DFT-PBEsol predicts that CdHgSe2 (P-4m2, no. 115) (biaxially strained by -1% in the (001) plane) has a lattice strain perpendicular to the (001) planes of 1.476 %. PBE+D3(BJ) gives zinc-blende InAs a volume of 28.6 Å^3/atom. Measurements on it find a volume of 27.79 Å³/atom (diffraction). GLLB-SC gives LiBaGaP2 (I-4m2, no. 119) (+2% axial strain along [001] at fixed cross-section) a direction-averaged hole mass mh (harmonic mean) of 0.385 mₑ. DFT (LDA) predicts that Fe2CoPd (Cmmm, no. 65) has a magnetic moment per atom of 1.81 μB/atom. DFT-PBEsol gives Ti2CoNiSi2 (Amm2, no. 38) a volume of 12.7 Å^3/atom. r2SCAN+D3(BJ)-ATM predicts that Ti2ZrTa2Si5 (R3m) has a computed Eg of 0.00 eV. HSE06@PBE gives stephanite (Ag5SbS4) (biaxially strained by +2% in the (010) plane) a computed Eg of 1.31 eV. As measured, unstrained Ag5SbS4 (stephanite, Cmc21) has a band gap of 1.6 eV. DFT (LDA) predicts that MgHgSe2 (P3m1, no. 156) has a Hill shear modulus of 14.02 GPa, a Hill Young's modulus EH of 38.67 GPa, an elastic stiffness c11 of 74.84 GPa, an elastic stiffness c12 of 47.73 GPa and an elastic stiffness c13 of 38.48 GPa. r2SCAN+rVV10 predicts that TiMoCoAl (Pmmm, no. 47) has a D(E) averaged from about 0.2 eV below to about 0.2 eV above EF of 1.040 states/eV per atom and an average band velocity magnitude at EF of 3.143 10⁵ m/s. DFT-PBEsol predicts that BaPbTi2O6 (P4/mmm, no. 123) (at p = 10 GPa) has a relative volume variation of -4.740 %. rigid-ion Morse (force field) predicts that Ba2ZrSnO6 (P4/mmm, no. 123) (P4/mmm configuration, 33% heteroatomic pairs) has a volume of 14.4 Å^3/atom. PW91 predicts that α-CsPbBr3 (+1.6% strain applied along the [111] axis) has a computed Eg of 1.71 eV.